DFT results

Experimentally, InN (P63mc) has a band gap of 0.71 eV (10 K). wurtzite InN (P63mc) was studied in M05-2X, where its calculated maximum gap around the Fermi energy equals 3.820 eV and its calculated energy gap between occupied and unoccupied states equals 3.820 eV.
Within DD-r²SCANH, a neutral O vacancy (next to 1 Hf and 2 Mn) in HfMnO4 (P2/c) (24-atom cell) (remark: not the ground state) is found to have a calculated maximum gap around the Fermi energy of 1.952 eV, a calculated energy gap between occupied and unoccupied states of 1.952 eV, a net spin magnetic moment per cell of 14 μB and a largest local magnetic moment (spin contribution) of 3.338 μB.